Simulation summary

orthorhombic UO3 (P2_12_12_1, orthorhombic) by N12-SX => computed largest energy gap near the Fermi level 4.231 eV, computed highest occupied to lowest unoccupied eigenvalue gap 4.231 eV; vs experimental value: UO3 (Pm-3m): band gap = 2.17 eV (experimental value quoted from Idriss)
tetragonal Zr2Ir3PtSi4 (P-4m2, tetragonal) by AM05 => electronic density of states near the Fermi level (within about 0.4 eV) 0.394 states/eV per atom
orthorhombic TiPt4(100) slab (Imma, orthorhombic), 7.9 Å thick layer by DFT (r2SCAN) => surface energy 2.2 J m-2
SnTiNb2S8, neutral S vacancy (site 6 of 8) in a sheet, 36-atom cell, from the pure elements by DFT (PBEsol) => formation energy 0.7 eV
Ga3N2P (I-4m2), neutral P vacancy, 30-atom cell, from the pure elements by DFT (r2SCAN) => formation energy 0.7 eV
Al2TaNbO8 (Cm), neutral O vacancy (site 7 of 8), 36-atom cell by DFT (PBEsol) => computed largest energy gap near the Fermi level 2.647 eV, computed highest occupied to lowest unoccupied eigenvalue gap 0.899 eV
hexagonal NaO(11-20) slab (P6_3/mmc, hexagonal), 9.2 Å thick layer by HISS => computed bandgap energy 3.8 eV
rhombohedral Y4Zn3In (R-3m, rhombohedral), point defect Hg_{In}, substituted fraction x = 1/4 by r2SCAN+SOC (remark: doubtful: it includes the strain energy of another functional's geometry) => substitution energy E_sub -0.1 eV
trigonal GaBAs2 (P3m1, trigonal), point defect Se_{As} (site 3 of 6), substituted fraction x = 1/24 by DFT (r2SCAN) (remark: doubtful: the moment doesn't fit the electron count, so bands are partly filled on this k-mesh) => net spin magnetic moment per cell 0.558 μB, maximum local spin moment 0.076 μB
CaAu3Zn3, thin film exposing the (0001) face, around 10 Å in thickness, indices relative to the ordered structure's axes, outermost Ca exchanged for Ba by DFT (r2SCAN) => electronic density of states near the Fermi level (within about 0.2 eV) 0.359 states/eV per atom
orthorhombic La2Pt4CuSi3 (C222, orthorhombic), neutral point defect V_{La}, cell size N_atoms = 40 by DFT (r2SCAN) (remark: doubtful) => electronic density of states near the Fermi level (within about 0.4 eV) 0.525 states/eV per atom
CuSeO4 (Pnma), N substituting for O (1-fold site), 1 in 32 by HISS => net spin magnetic moment per cell 9 μB, maximum local spin moment 0.850 μB
trigonal Hf2ZrSe2Te4 (P3m1, trigonal), point defect As_{Se} (next to 3 Zr), substituted fraction x = 1/8 by r2SCAN+D3(BJ) => electronic density of states near the Fermi level (within about 0.4 eV) 0.174 states/eV per atom
tetragonal IrRhCoAl3 (P4mm, tetragonal) by DFT (PBEsol) (remark: without LO-TO splitting) => highest optical phonon frequency at Γ 427 1/cm
Heusler TiCo2Al by MACE-MPA-0 (machine-learned potential) => volume 12 A^3/atom
tetragonal Mg2YGe2 (I4/mmm, tetragonal) by r2SCAN+SOC => electronic density of states near the Fermi level (within about 0.4 eV) 0.382 states/eV per atom